Formula & Symmetry & System & measured & Theory & Remark & Atomic volume [Å³/atom] \\
\hline
CsLiTa2O6 & No. 225 & - & - & GGA-PBE & - & 13.3 \\
Mo3Al & No. 225 & - & - & SevenNet-l3i5 (machine-learned potential) & - & 15.5 \\
La2FeAlO6 & No. 123 & - & - & GGA-PBEsol & - & 10.9 \\
ZrRu3B2 & P6/mmm & - & - & GGA-PBE & - & 12.7 \\
HfSi3C2Ge2 & Amm2 & at 10 GPa & - & PET-OMAD-S (machine-learned potential) & doubtful: it relaxed to a cell whose proportions differ from the given one's by over 8% & 15.0 \\
Bi3As5 & No. 160 & at a pressure of 1 GPa & - & GGA-PBEsol & - & 25.6 \\
WMoSSe3 & No. 8 & -1.6% biaxial strain parallel to (100) & - & PET-OMat-S+D3(BJ) (machine-learned potential) & - & 18.9 \\
Zn2SnGeN4 & No. 7 & at a pressure of 2.5 GPa & - & PET-OMat-S+D3(BJ) (machine-learned potential) & - & 12.3 \\
NiW3 & No. 225 & - & - & MACE-MPA-0 (machine-learned potential) & - & 14.8 \\
Th2Zn17-type Th2Co17 & - & [11-20] axis strained uniaxially by -3% & - & CHGNet 0.3.0 (machine-learned potential) & - & 12.7 \\
Zr2Ta3N5 & No. 166 & - & - & GGA-PBE & - & 11.3 \\
Hf3SnO8 & No. 215 & at a pressure of 10 GPa & - & SevenNet-l3i5 (machine-learned potential) & - & 10.8 \\
cubic indium mononitride & - & - & InN (P63mc): volume = 15.39 Å³/atom (diffraction) & GGA-PBEsol & - & 15.5 \\
Na6SiSe & No. 187 & - & - & MACE-MPA-0 (machine-learned potential) & - & 26.6 \\
Al4Se3S & P3m1 & - & - & PET-OMat-S+D3(BJ) (machine-learned potential) & - & 23.8 \\
Ga2Al2PAs3 & Cm & +2% uniaxial strain along [100] & - & GGA-PBEsol & - & 22.4 \\
PbSnSe2 & No. 166 & - & - & r2SCAN meta-GGA & - & 28.2 \\
Hf2Zr3N5 & R-3m & +1.2% uniaxial strain along [1-100] & - & GGA-PBEsol & - & 11.7 \\
MgLa6Al & No. 123 & [001] axis strained uniaxially by +2% & - & PET-OMAD-S (machine-learned potential) & - & 30.7 \\
NbW3S4Se4 & P3m1 & - & - & GFN1-xTB (tight binding) & - & 17.7 \\
wurtzite cadmium(II) telluride & - & - & CdTe (F-43m): volume = 34.01 Å³/atom (diffraction) & r2SCAN+SOC & - & 35.3 \\
Sn3Si5Ge8 & No. 8 & ordered, space group Cm, 46% unlike pairs & - & GFN1-xTB (tight binding) & - & 24.7 \\
HfCl3 (hafnium(III) chloride) & No. 162 & - & - & vdW-DF-C09 & - & 22.8 \\
Hf2Ti2VN5 & No. 166 & - & - & GGA-PBE & - & 10.3 \\